formula; space group; theory; volume [Å³/atom]; measured
MoMn; Cmmm; PET-OMat-S (machine-learned potential); 13.6; -
CrMnB8; C2/m; MACE-MPA-0 (machine-learned potential); 7.4; -
K2NaTaNb2O9; Pm; r2SCAN; 12.7; -
Co₂AlBi; P2₁; PBE; 15.2; -
NaNdS2; R-3m; PET-OMat-S (machine-learned potential); 24.8; -
InAlO₃; R3; PBEsol; 10.9; -
BiSbTe3; C2/m; MACE-MPA-0+D3(BJ) (machine-learned potential); 32.8; -
TaMo₃Ge₄Si₄; I4mm; PBE; 14.8; -
TaNbC2; P-6m2; PET-OMat-S (machine-learned potential); 13.3; -
Co₄HfZrSi₄; C2/m; MACE-MPA-0 (machine-learned potential); 13.5; -
InGaAl₁₀N₆P₆; P1; SevenNet-0 (machine-learned potential); 15.5; -
Zn₂SnSiO₆; Cm; PBE; 12.4; -
defect chalcopyrite cadmium aluminum selenide; -; PBEsol; 25.2; volume 25.20 Å³/atom (diffraction)
NaSi₂N₃; Cmc2₁; PET-OMat-S (machine-learned potential); 10.8; volume 10.59 Å³/atom (293 K, diffraction)
lithium hexafluorotitanate; P4₂/mnm; PBE; 11.2; volume 10.64 Å³/atom (diffraction)
PdIr3Si8; Cmmm; LDA; 15.1; -
PtNi₂; P-3m1; SevenNet-l3i5 (machine-learned potential); 13.0; -
In₄NSbAs₂; P1; PBEsol; 25.8; -
CdHg₂STe₂; P3m1; Stillinger-Weber (force field); 30.6; -
C14 Mg2Y; P63/mmc; PBEsol; 25.3; volume 25.65 Å³/atom (diffraction)
BSbO₄; I-4; r2SCAN; 13.1; -
CeNi₂SiGe; I4mm; PET-OMat-S (machine-learned potential); 16.1; -
CdZn₅S₃Se₃; Cm; Stillinger-Weber (force field); 22.2; -
BeSiP₂; R3m; PBEsol; 16.5; -